First-principles data

Task: estimate the PET-OMAD-S (machine-learned potential) result for tetragonal In₄GaP₅ in I-4m2, tetragonal.
Answer: mean atomic volume 24.3 Å^3/atom

Q: What does PET-MAD-S 1.6+D3(BJ) (machine-learned potential) give for wurtzite GaAs in P6₃mc, hexagonal?
A: The mean atomic volume is 22.5 Å^3/atom.
In the lab, GaAs (F-43m) shows a volume of 22.59 Å³/atom (diffraction).

Task: estimate the GFN1-xTB (tight binding) result for monoclinic GeSi₄ in C2/m, monoclinic.
Answer: mean atomic volume 22.4 Å^3/atom

Q: What does PBE give for cubic PbZrO₃?
A: The mean atomic volume is 14.6 Å^3/atom.
When PbZrO3 (Pbam) is measured, the volume is 14.27 Å³/atom (100 K, diffraction).